Cu1 Rh1 (space group P-6m2, hexagonal) by PBEsol => K0 220 GPa
Si2 V1 (space group I4/mmm, tetragonal) by PBE => DOS near EF (about ±0.2 eV) 0.412 states/eV per atom, mean carrier speed at the Fermi energy 4.957 10⁵ m/s
Fe8 Hf6 Mn8 Si7 (space group R3m, rhombohedral) by PBE => unit-cell parameter a 8.134 Å, unit cell dimension c 19.87 Å
Ge4NH4Cl, sheet by HSE06@PBE (remark: doubtful) => ionization energy 5.1 eV
La1 Lu1 S4 Tl2 (space group C2/m, monoclinic) by PBEsol => computed minimum direct energy gap 1.647 eV
theta-Al2O3 (space group C2/m, monoclinic), biaxially strained by -1% in the (001) plane by rigid-ion Morse (force field) => V/N 9 Å3/atom [experiment: unstrained Al2O3 (C2/m): volume 9.37 Å³/atom (diffraction)]
Hf1 N4 Zr3 (space group Cmmm, orthorhombic) by PBE => maximum first-shell Zr–neighbour separation r_max 2.327 Å
Ca1 F6 Sr2 (space group Immm, orthorhombic), under an applied pressure of 15 GPa by PBE+D4 (remark: doubtful) => harmonic average of the effective mass of holes over crystal directions 2.316 m₀